{"formula": "RuPdGe2", "sg": "P21", "case": "+2.4% biaxial strain in the (001) plane, other dimensions held", "xc": "DFT-PBE", "energy relative to the unstrained cell [meV/atom]": 12.67, "mean in-plane stress, positive in tension [GPa]": 5.010}
{"formula": "β-gallium nitride", "case": "under uniaxial strain of +2.25% in the [001] direction", "xc": "Tersoff (force field)", "volume [Å³/atom]": 11.4, "experiment": "unstrained GaN (P63mc): volume = 11.52 Å³/atom (diffraction)"}
{"formula": "ordered Cd0.5Zn0.5S", "sg": "#156", "case": "under uniaxial strain of +3% in the [11-20] direction", "xc": "DFT-PBEsol", "mean electron mass [m_e]": 0.13}
{"formula": "ScPb2TaO6", "sg": "#25", "case": "+1% biaxial strain in (001), no Poisson relaxation", "xc": "LAK", "computed smallest direct gap [eV]": 3.402}